Computed values

Within mBEEF, Sr substituting for Ba in Ba2Cu6P3 (space group P-62m) (1 in 6) is found to have a N(E) within ~0.4 eV of EF of 0.199 states/eV per atom. Within PBEsol+DMFT, sanguite (KCuCl3) (space group P21/c) (remark: not the ground state) is found to have a largest local d moment surviving at long times in the paramagnet of 0.084 μ_B and an instantaneous d-shell moment (maximum over sites) of 0.486 μ_B. Within DFT-PBEsol, the neutral La vacancy (next to 1 Ge, 2 S and 3 Te) in triclinic La6Ge2Te3S (space group P-1) (36-atom cell) is found to have a N(E) within ~0.4 eV of EF of 0.347 states/eV per atom. Within HISS, monoclinic Cu2CdSiS3Se (space group Cm) is found to have a computed Eg of 2.6 eV. The (110) facet of cubic Mg2NiAg (space group Fm-3m) (6.7 Å film) was studied in DFT (LDA), where its vacuum work function equals 4.2 eV. Hf3Ir2PdZnIn2 (space group Amm2) was studied in WC, where its N(E) within ~0.4 eV of EF equals 0.488 states/eV per atom. Within r2SCAN+rVV10, MgZnSeTe (space group R3m) is found to have a computed max. energy gap near EF of 0.992 eV and a computed E_gap (HOMO-LUMO) of 0.992 eV. Within DFT (LDA), Sb on the Sn site (next to 4 Ag, 2 Cu and 8 Ni) in tetragonal Ni8AgCu3Sn4 (space group P4/mmm) (1 in 8) is found to have a N(E) within ~0.4 eV of EF of 0.573 states/eV per atom. orthorhombic Ti2NbCo4Ge4 (space group Immm) was studied in DFT-r2SCAN, where its mean bond length at the Nb site for 6-fold coordination equals 2.692 Å. Within HSE12s, a two-dimensional crystal of monoclinic SnSe5 (space group C2/m) (1 layer) is found to have a computed Eg of 1.1 eV. Within DFT-PBEsol, a (100)-oriented slab of V2Al3 (about 9 Å thick ({310} on the underlying cubic axes), with In for the outermost Al) is found to have a mean distance to the closest neighbouring atom of 2.548 Å, a thickness excluding van der Waals radii of 8.021 Å and a distance from a substituted site to the nearest host atom in the film of 2.668 Å. Within HISS, the (100) facet of tetragonal RaBe2P2 (space group I4/mmm) (9.4 Å film) is found to have a computed minimum direct band gap of 0.903 eV. TiO2-II (space group Pbcn) was studied in DFT-HSE06, where its computed Eg equals 4.2 eV. When TiO2 (Pbcn) is measured, the band gap is 3.18 eV (powder, nanostructure, valence-loss EELS and UV-VIS diffuse reflectance). Within mBEEF, rhombohedral SrLa3MgIn3 (space group R3m) (remark: doubtful: it includes the strain energy of another functional's geometry) is found to have an enthalpy of mixing ΔH_mix from the R-3m end members La4MgIn3 and Sr4MgIn3 of -2.957 meV/atom. Neutral Sc on the Hf site in trigonal ScHf2B6 (space group P-31m) (27-atom cell) was studied in DFT-HSE06 (remark: doubtful), where its N(E) within ~0.4 eV of EF equals 0.153 states/eV per atom. Within DFT-HSE06, the (010) facet of orthorhombic TlTaSe3 (space group Pnma) (5.4 Å film) is found to have a surface energy per unit area of 0.3 J/m2. Within r2SCAN+D3(BJ), a two-dimensional crystal of β-InSe (space group P63/mmc) (2 layers) is found to have an ionization potential (IP) of 5.9 eV. Within r2SCAN+SOC, Hg on the In site in tetragonal Pd2ZnIn (space group P4/mmm) (1 in 8) (remark: doubtful: it includes the strain energy of another functional's geometry) is found to have a substitutional energy of 0.5 eV. The (100) facet of tetragonal Ba2MgS2I2 (space group I4/mmm) (7.4 Å film) was studied in DFT-PBEsol, where its surface energy per unit area equals 0.5 J/m2. cubic HfPtCuIn (space group F-43m) was studied in DFT-r2SCAN, where its lattice constant a equals 6.475 Å, its calculated density equals 13.51 g/cm³, its mean distance to the closest neighbouring atom equals 2.804 Å and its shortest interatomic distance d_min equals 2.804 Å. Au substituting for Ge (site 1 of 2) in gamma-GeSe (space group P63mc) (1 in 16) was studied in DFT (LDA) (remark: doubtful: it includes the strain energy of another functional's geometry), where its substitutional energy equals 0.6 eV. monoclinic ordered Ga0.25Al0.75As (space group Cm) was studied in DFT-r2SCAN, where its lattice constant a equals 26.30 Å, its unit cell dimension b equals 4.015 Å and its unit-cell parameter c equals 6.953 Å. Within DFT-PBEsol, Bi on the Sn site (next to 2 S and 4 Se) in triclinic Pb4Sn2S3Se3 (space group P1) (1 in 4) is found to have a lattice constant a of 4.244 Å, a unit cell dimension b of 7.265 Å, a unit-cell parameter c of 11.11 Å, an average of the 6 shortest interatomic distances from the doping site of 2.932 Å and a lattice volume change on a per-atom basis of 0.565 %. The (101) facet of scheelite-type LuVO4 (13.5 Å film) was studied in DFT-r2SCAN, where its surface energy per unit area equals 1.1 J/m2.